Simulation summary

Task: estimate the GGA-PBEsol result for Fe3S4 [Fd-3m].
Answer: theoretical band gap 0.0 eV

Task: estimate the GGA-PBEsol result for ordered PbS<sub>0.5</sub>Se<sub>0.5</sub> [R-3m].
Answer: theoretical band gap 0.2 eV
In the lab, PbS0.5Se0.5 (alloy, Fm-3m) shows a band gap of 0.33 eV (300 K).

Task: estimate the PET-OMat-S (machine-learned potential) result for Cu<sub>2</sub>AgSn [Fm-3m].
Answer: softest optical mode frequency at q = 0 (negative if unstable) 112.0 cm^-1

Q: What does MACE-MPA-0 (machine-learned potential) give for InGaAlN<sub>3</sub> [Imm2]?
A: The atomic volume is 13 A^3/atom.

Task: estimate the GGA-PBE result for Co<sub>3</sub>Ni<sub>5</sub>B<sub>4</sub> [Amm2] (P = 6 GPa).
Answer: lattice constant a 4.198 Å, b-axis lattice constant 6.983 Å, c-axis lattice parameter 6.990 Å, calculated density 8.322 g/cm^3, mean distance to the closest neighbouring atom 2.062 Å and minimum first-shell coordination distance d<sub>min</sub> of Ni 2.100 Å

Q: What does PBEsol+U give for Fe1 Ru1 Te4 [P2/m]?
A: The atomic volume is 22 A^3/atom.

Task: estimate the SevenNet-0 (machine-learned potential) result for MgAl<sub>2</sub>ZrO<sub>6</sub> [Imm2].
Answer: formation energy from the elements -3.0 eV atom⁻¹

Task: estimate the WC result for TiCu [P4/nmm].
Answer: density of electronic states g(E) within roughly 0.2 eV on either side of the Fermi level 0.581 states/eV per atom and Fermi-surface average of v<sub>F</sub> 3.943 10⁵ m/s

Q: What does SevenNet-l3i5 (machine-learned potential) give for a sheet of GeBiSbTe4 (+3% uniaxial strain along a shortest lattice vector)?
A: The E(ε) − E(0) is 3.259 meV atom⁻¹ and the uniaxial stress as force per unit width (positive for tension) is 1.503 N/m.

Task: estimate the MACE-MPA-0 (machine-learned potential) result for Sc<sub>2</sub>Pd<sub>3</sub>Al<sub>3</sub> [P-4m2] (+0.75% biaxial strain parallel to (001)).
Answer: E(ε) − E(0) 0.827 meV atom⁻¹ and average in-plane stress (tensile positive) 1.076 GPa

Task: estimate the rev-vdW-DF2 result for ordered W<sub>0.75</sub>Mo<sub>0.25</sub>SeTe [Pmm2] (uniaxial strain ∥ [001]: -3%, transverse dimensions constant) (remark: doubtful).
Answer: directionally averaged hole effective mass (harmonic mean) 0.566 m_e

Q: What does PET-OMat-S+D3(BJ) (machine-learned potential) give for ordered ZrSe<sub>1.5</sub>S<sub>0.5</sub> [Cm] (-0.5% biaxial strain parallel to (100))?
A: The atomic volume is 24 A^3/atom.

Q: What does SevenNet-0+D3(BJ) (machine-learned potential) give for ordered AuCl<sub>0.5</sub>Br<sub>0.5</sub> [I4<sub>1</sub>md] (-3.6% biaxial strain parallel to (001))?
A: The atomic volume is 26 A^3/atom.

Task: estimate the PBE+D3 result for BiInO3 [Pnma].
Answer: atomic volume 14 A^3/atom
Experiment gives it a volume of 13.99 Å³/atom (diffraction).

Task: estimate the MACE-MPA-0 (machine-learned potential) result for Fe<sub>2</sub>Co<sub>2</sub>PdNi<sub>3</sub> [Pmm2] (under biaxial strain of +3% in the (001) plane, other dimensions fixed).
Answer: E(ε) − E(0) 24.78 meV atom⁻¹ and average in-plane stress (tensile positive) 10.29 GPa

Q: What does DFT-LDA give for Ni<sub>6</sub>TlAlN<sub>2</sub> [P4/mmm] (+2.25% biaxial strain parallel to (001))?
A: The density of electronic states g(E) within roughly 0.2 eV on either side of the Fermi level is 0.586 states/eV per atom.

Q: What does GGA-PBE give for ordered Ge<sub>1.5</sub>Si<sub>1.5</sub>N<sub>4</sub> [P-6] (-3% biaxial strain parallel to (0001))?
A: The directionally averaged hole effective mass (harmonic mean) is 1.272 m_e, the E(ε) − E(0) is 29.40 meV atom⁻¹ and the average in-plane stress (tensile positive) is -13.72 GPa.

Task: estimate the GGA-PBE result for Rb<sub>4</sub>CuPBr<sub>3</sub> [P-6m2] (P = 2 GPa).
Answer: volumetric change -12.16 %

Task: estimate the GFN1-xTB (tight binding) result for ordered Hf<sub>0.25</sub>Ti<sub>0.75</sub>O<sub>2</sub> [P2/m].
Answer: directionally averaged hole effective mass (harmonic mean) 0.862 m_e

Task: estimate the PET-OMAD-S (machine-learned potential) result for WCrO<sub>6</sub> [Cmm2].
Answer: highest Γ-point phonon frequency of the simulation cell 994.9 cm^-1

Task: estimate the LAK result for PdPtSn8 [C222].
Answer: atomic volume 26 A^3/atom

Task: estimate the GGA-PBE result for GaP.
Answer: calculated density 4.007 g/cm^3, mean distance to the closest neighbouring atom 2.384 Å, lattice constant a 5.506 Å and average distance from the Ga site to its 4 nearest neighbors 2.384 Å
When it is measured, the density is 4138 kg/m³ (zincblende, 298 K) and a = 5.447 Å (zincblende, 300 K).

Task: estimate the GGA-PBEsol result for AuTa [P4/mmm].
Answer: calculated density 18.48 g/cm^3, mean distance to the closest neighbouring atom 2.880 Å, lattice constant a 2.880 Å, c-axis lattice parameter 4.094 Å and average distance from the Ta site to its 12 nearest neighbors 2.885 Å

Q: What does GGA-PBEsol give for Au2In6Sn [P-3m1] (P-3m1 order with 17% unlike pairs)?
A: The formation energy from the elements is -0.1 eV atom⁻¹.

Task: estimate the GGA-PBE result for a two-dimensional (2D) nanosheet of PtPdSe<sub>2</sub>S<sub>2</sub> (strained -0.8% along both in-plane axes).
Answer: E(ε) − E(0) 1.719 meV atom⁻¹ and average in-plane stress (tensile positive) -1.079 N/m

Task: estimate the r²SCAN result for TiHf<sub>2</sub>NbC<sub>4</sub> [C2/m] (-1.6% biaxial strain parallel to (100)).
Answer: first-shell Hf bond distance (max.) 2.292 Å and strain perpendicular to the (100) plane 0.815 %

Q: What does GGA-PBE give for PbMgSSe [P3m1] (remark: doubtful)?
A: The static k value is 44.

Task: estimate the LAK result for MoPt2-type VPt2 [Immm] (remark: doubtful: it includes the strain energy of another functional's geometry).
Answer: formation energy from the elements -0.6 eV atom⁻¹
As measured, it has a formation enthalpy of -111.6 kJ/mol (direct synthesis calorimetry at 1473 K).

Task: estimate the GGA-PBEsol result for ScInGa<sub>2</sub>O<sub>6</sub> [R3] (P = 3 GPa).
Answer: conduction-band effective mass 0.29 m_e

Q: What does DFT-LDA give for LiBS2 [P3m1] (+1% uniaxial strain along [0001])?
A: The average lateral strain is -0.117 %.

Q: What does GGA-PBE give for ordered CdTe<sub>0.5</sub>Se<sub>0.5</sub> [P-4m2] (-3% biaxial strain parallel to (001))?
A: The lattice constant a is 4.388 Å, the c-axis lattice parameter is 6.628 Å, the calculated density is 5.613 g/cm^3, the mean distance to the closest neighbouring atom is 2.719 Å, the minimum first-shell coordination distance d<sub>min</sub> of Te is 2.815 Å and the first-shell Te bond distance (max.) is 2.815 Å.

Task: estimate the GGA-PBE result for Pb<sub>4</sub>SnSeTe<sub>4</sub> [Imm2].
Answer: lattice constant a 4.569 Å, b-axis lattice constant 6.475 Å, c-axis lattice parameter 22.94 Å, calculated density 7.519 g/cm^3, mean distance to the closest neighbouring atom 3.167 Å and minimum first-shell coordination distance d<sub>min</sub> of Sn 3.159 Å